First-principles data

We ran r2SCAN+D3(BJ) on LiSe8 [C2/m] and found that its volume is 25 Å³/atom.
We ran SevenNet-l3i5 (machine-learned potential) on MgCu2SiS4 [Pmn21] (-3.6% biaxial strain in the (010) plane) and found that its volume is 18 Å³/atom. Measurements on unstrained MgCu2SiS4 (Pmn21) find a volume of 18.83 Å³/atom (293 K, diffraction).
We ran DFT (r2SCAN) on L12 TaIr₃ [Pm3̄m] and found that its volume is 15 Å³/atom. In experiments on TaIr3 (Pm-3m), the volume is 14.67 Å³/atom (diffraction).
We ran DFT-PBEsol on ordered CdS₀.₄Te₀.₆ [Imm2] and found that its volume is 30 Å³/atom.
We ran DFT-PBEsol on Heusler LiRh₂Si and found that its volume is 12 Å³/atom.
When the lanthanum scandium sulfide LaScS₂ [R3m] is calculated with PET-OMat-S (machine-learned potential), the volume is 22 Å³/atom.
When 3R-tungsten(IV) sulfide is calculated with MACE-MPA-0+D3(BJ) (machine-learned potential), the volume is 18 Å³/atom. In the lab, WS2 (R3m) shows a volume of 17.74 Å³/atom (diffraction).
We ran WC on ordered Mg₀.₅Hg₀.₅Te [P3m1] (pressure: 2 GPa) and found that its volume is 32 Å³/atom.
We ran DFT (r2SCAN) on ordered Ga₀.₅Al₀.₅O [R3̄m] (uniaxial strain ∥ [11̄00]: -1.2%) and found that its volume is 10 Å³/atom.
We ran DFT-PBEsol on Si4Ge3C [P-43m] and found that its volume is 18 Å³/atom.
We ran DFT (r2SCAN) on ordered Cs₀.₇₅Rb₀.₂₅Br [Cmmm] (uniaxial strain ∥ [001]: +2%) and found that its volume is 47 Å³/atom.
When Sr5Se4Te [I4/m] is calculated with PET-MAD-S 1.6 (machine-learned potential), the volume is 32 Å³/atom.
When rock-salt zinc monoxide [Fm3̄m] (uniaxial strain ∥ [001]: +1%) is calculated with rigid-ion Morse (force field), the volume is 9 Å³/atom. Measurements on unstrained ZnO (P63mc) find a volume of 11.90 Å³/atom (298 K, diffraction).
We ran DFT (LDA) on TlSe-type InGaTe2 [I4/mcm] (at 4 GPa) and found that its volume is 25 Å³/atom.
When MgHfAu2 [Fm-3m] is calculated with SevenNet-0 (machine-learned potential), the volume is 19 Å³/atom.
When cubic BaFeO₃ (pressure: 3 GPa) is calculated with rSCAN, the volume is 12 Å³/atom. As measured, BaFeO3 (R3m) at ambient pressure has a volume of 13.08 Å³/atom (293 K, diffraction).
We ran DFT-PBEsol on the sodium lithium sulfide Na₂LiS₃ [Cm] and found that its volume is 22 Å³/atom.
When ordered Ba₀.₅Sr₀.₅CaOS [P3m1] is calculated with DFT-PBEsol, the volume is 24 Å³/atom.
When the Sr-Mg-Al-In compound Sr₂MgAlIn₂ [P1] is calculated with HISS, the volume is 29 Å³/atom.
When Al₄NP₂As [Cm] is calculated with N12, the volume is 17 Å³/atom.
We ran DFT (r2SCAN) on ordered KBeAs₀.₂₅P₀.₇₅ [Imm2] and found that its volume is 21 Å³/atom.
We ran DFT-PBEsol on lanthanum lutetium oxide [P6̄m2] and found that its volume is 20 Å³/atom.
We ran PET-OMat-S (machine-learned potential) on Mn₃Fe₂RuNi₃Ga₃ [Imm2] and found that its volume is 12 Å³/atom.
We ran DFT (r2SCAN) on the Fe-Rh-Al compound FeRh₃Al₂ [P4/mmm] (uniaxial strain ∥ [100]: -1.5%) and found that its volume is 13 Å³/atom.